Calculated properties

rev-vdW-DF2 run on GeS (space group #186) finished: cell volume per atom = 22 Å³ per atom [measured: GeS (Pnma): volume = 20.54 Å³/atom (diffraction)]
PBE+D3 run on Na2H (space group P-3m1) finished: cell volume per atom = 20 Å³ per atom
GGA-PBE run on intermetallic HfFe4Al8 (space group #139) finished: E_f = -0.4 eV per atom
GFN1-xTB (tight binding) run on hcp Cu (space group #194), ε_biax = +0.8% in the (0001) plane (remark: without LO-TO splitting) finished: maximum zone-center phonon frequency (no LO-TO splitting) = 150 cm-1
MS2 run on intermetallic RuCu (space group #65) finished: N(E) within ~0.2 eV of EF = 1.256 states/eV per atom, Fermi-surface average of vF = 3.642 10⁵ m/s
GFN1-xTB (tight binding) run on W, under biaxial strain of -1.5% in the (110) plane, other dimensions fixed finished: strain energy per atom = 17.42 meV atom⁻¹, mean in-plane normal stress in the tension-positive convention = -11.59 GPa
PET-MAD-S 1.6 (machine-learned potential) run on ordered In0.5Ga0.5N (space group #156) (remark: without LO-TO splitting) finished: maximum zone-center phonon frequency (no LO-TO splitting) = 659 cm-1
rVV10 run on SbNbS4 (space group #187) finished: E_f = -0.5 eV per atom
MACE-MPA-0 (machine-learned potential) run on Sr2HfSnO6 (strontium hafnium tin oxide) (space group #225), at 2 gigapascals (remark: without LO-TO splitting) finished: maximum zone-center phonon frequency (no LO-TO splitting) = 808 cm-1
LDA run on AsTe (space group #225), ε_biax = +1% in the (111) plane (remark: doubtful) finished: N(E) within ~0.2 eV of EF = 0.533 states/eV per atom, Fermi-surface average of vF = 14.77 10⁵ m/s
PET-OMAD-S (machine-learned potential) run on SnSi5C4Ge2 (space group P3m1), +0.5% biaxial strain in the (10-10) plane finished: strain energy per atom = 0.638 meV atom⁻¹, mean in-plane normal stress in the tension-positive convention = 1.352 GPa
EAM (force field) run on ordered W0.75Mo0.25 (space group #166), ε_biax = +3.6% in the (11-20) plane finished: strain energy per atom = 60.29 meV atom⁻¹, mean in-plane normal stress in the tension-positive convention = 15.71 GPa
rigid-ion Morse (force field) run on ordered Sn0.5Si0.5O2 (space group #65) (remark: without LO-TO splitting) finished: maximum zone-center phonon frequency (no LO-TO splitting) = 939 cm-1
PET-OMAD-S+D3(BJ) (machine-learned potential) run on ordered Sn0.5Si0.5S2 (space group #10) (remark: without LO-TO splitting) finished: maximum zone-center phonon frequency (no LO-TO splitting) = 477 cm-1
optB88-vdW run on CsGeBrI2 (space group #25) finished: hole eff. mass (directional harmonic avg.) = 0.103 m_e
HSE06@PBE run on SnGeSi4 (space group Imm2), +1.5% biaxial strain in the (001) plane finished: calculated minimum direct energy gap = 0.673 eV
LAK run on LiMnPO4 (space group P-42c) finished: magnetization M = 0.7 μB/atom
GGA-PBEsol run on Cd2SiMoO7 (space group #8), -3% [010] uniaxial strain finished: strain energy per atom = 2.102 meV atom⁻¹, stress along the uniaxial loading direction (positive for tension) = -1.435 GPa
LDA run on HfZrO4 (space group P21/m), +0.5% uniaxial strain along [100] finished: electron effective mass = 0.82 m_e
GGA-PBE run on GaSe (gallium selenide), 2D sheet, lattice parameters set to GaTe values (remark: doubtful) finished: hole eff. mass (directional harmonic avg.) = 1.582 m_e
GGA-PBEsol run on Pb3Si3N8 (space group #174) finished: E_f = 0.1 eV per atom
HSE06@PBE run on Tl2Na2PBr (space group #99) finished: calculated bandgap energy = 0.8 eV
rev-vdW-DF2 run on PdNiGe2 (palladium nickel germanide) (space group #31) finished: N(E) within ~0.2 eV of EF = 0.323 states/eV per atom
GGA-PBEsol run on ordered Ge1.5Si1.5N4 (space group #6), -3% [001] uniaxial strain finished: hole eff. mass (directional harmonic avg.) = 1.250 m_e, stress along the uniaxial loading direction (positive for tension) = -7.004 GPa
PET-OMat-S (machine-learned potential) run on CaFe2S4 (space group I41/amd) finished: cell volume per atom = 18 Å³ per atom
GGA-PBE run on LaHF (space group #216), at 12 gigapascals finished: cell volume per atom = 14 Å³ per atom
LAK run on tetragonal PbTiO3, -0.5% [001] uniaxial strain finished: calculated minimum direct energy gap = 2.779 eV
CHGNet 0.3.0 (machine-learned potential) run on PtCoOSe (space group #160), -3% [11-20] uniaxial strain finished: cell volume per atom = 15 Å³ per atom
GGA-PBE run on Al4PSb3 (space group Pmm2) finished: electron effective mass = 0.17 m_e
MACE-MPA-0 (machine-learned potential) run on ordered Cd0.25Zn0.75O (space group #8), ε_biax = +1% in the (100) plane finished: cell volume per atom = 14 Å³ per atom
GGA-PBE run on lead-tin yellow type I (Pb2SnO4) (space group #135), under biaxial strain of +2.4% in the (100) plane, other dimensions fixed finished: mean nearest-neighbour distance = 2.155 angstrom, minimum distance from Sn to its nearest neighbors = 2.088 angstrom, largest Sn–ligand distance in the first coordination shell = 2.161 angstrom
GGA-PBEsol run on HfZr3O8 (space group P-4m2), +0.5% biaxial strain in the (001) plane finished: cell volume per atom = 11 Å³ per atom